How well do first-principles methods describe 8H hexagonal perovskite LiBa4Nb3O12?

Volume. Calculations give 13.79 Å³/atom with r2SCAN+rVV10. Experiment gives 13.91 Å³/atom (diffraction).